DFT results

## diamond-cubic Ge (Fd-3m)
DFT-LDA results
B0: 73 GPa
observed: bulk modulus 75 GPa (diamond, single crystal, adiabatic)

## cubic elemental selenium (Pm-3m)
BLYP results
B0: 57 GPa
observed: Se (phase not stated): bulk modulus 9.1 GPa (298 K, isothermal)

## InP (P-6m2)
DFT (PBE) results
B0: 63 GPa
observed: InP (F-43m): bulk modulus 71 GPa (from measured elastic constants)

## rhombohedral CoNiO6Ti2 (R3)
rigid-ion Morse (force field) results
B0: 166 GPa

## tetragonal cupric iodide (P42/nmc)
DFT-LDA results
B0: 23 GPa

## trigonal Mg2S3Zn (P3m1)
MACE-MPA-0 (machine-learned potential) results
B0: 60 GPa

## monoclinic FeNi2Pt3 (P2/m)
EAM (force field) results
B0: 212 GPa

## monoclinic AuB8Fe (C2/m)
PET-OMat-S (machine-learned potential) results
B0: 186 GPa

## Ag (Fm-3m)
SevenNet-0 (machine-learned potential) results
B0: 91 GPa
observed: bulk modulus 100.7 GPa (fcc)

## tetragonal NiO4Y2 (I4/mmm)
MACE-MPA-0 (machine-learned potential) results
B0: 137 GPa

## trigonal ordered CdS0.5Te0.5 (P3m1)
PET-OMAD-S (machine-learned potential) results
B0: 47 GPa

## hexagonal AlBNSb (P-6m2)
DFT-LDA results
B0: 69 GPa